Simulation summary

Formula  Symmetry  System  measured  Method  Result
ilmenite-type MnMgO₃  -  -  -  r2SCAN  calculated Eg^dir 2.79 eV
WCuRa₂O₆  I4/mmm  -  -  r2SCAN  calculated Eg^dir 1.55 eV
LiAlSe2  Pmc21  -  LiAlSe2 (Pna21): band gap 3.6 eV (powder, optical band gap)  HSEsol  calculated Eg^dir 3.30 eV; mass density 3.52 g cm⁻³; energy relative to competing phases 10 meV atom⁻¹
NiAs-type MnO  P63/mmc  -  -  r2SCAN+U  calculated Eg^dir 2.70 eV
K₃BP₂  C2/c  -  K3BP2 (monoclinic): density 1.802 g/cm³ (single crystal, X-ray density)  HSE06  calculated Eg^dir 2.63 eV; mass density 1.79 g cm⁻³; energy relative to competing phases -79 meV atom⁻¹
beryllium monoxide  P6₃/mmc  -  BeO (P63mc): band gap 10.6 eV  PBE  calculated Eg^dir 5.88 eV
half-Heusler TiRhSb  F-43m  -  -  HSE06  calculated Eg^dir 2.38 eV
AgTlO₂  R3̄m  -  -  HSE06  calculated Eg^dir 0.78 eV
Al₃Li₄F₁₃  P4̄3m  -  -  PBE  calculated Eg^dir 7.13 eV
bismuth orthotantalate  Pnc2  -  BiTaO4 (phase not stated): density 9.149 g/cm³ (from XRD lattice parameters); BiTaO4 (P-1): band gap 3.06 eV (powder, UV-vis diffuse reflectance)  r2SCANh  calculated Eg^dir 4.53 eV; mass density 9.22 g cm⁻³
MnK₂S₂  Ibam  -  -  HSE06  calculated Eg^dir 3.69 eV
Cs3TlF6  Fm-3m  -  -  HSE06  calculated Eg^dir 6.07 eV; mass density 4.85 g cm⁻³; energy relative to competing phases 28 meV atom⁻¹
tetragonal TlSe  I4/mcm  -  smallest direct gap 1.05 eV (along c, polarised optical measurement)  HSE06  calculated Eg^dir 1.08 eV
Mn₂Sr₂O₅  Pbam  -  -  r2SCAN  calculated Eg^dir 1.64 eV
BiRbSe₂  R3̄m  -  -  HSE06  calculated Eg^dir 2.12 eV
BiSrBaF  P2₁/c  non-spin-polarized  -  r2SCAN  calculated Eg^dir 1.10 eV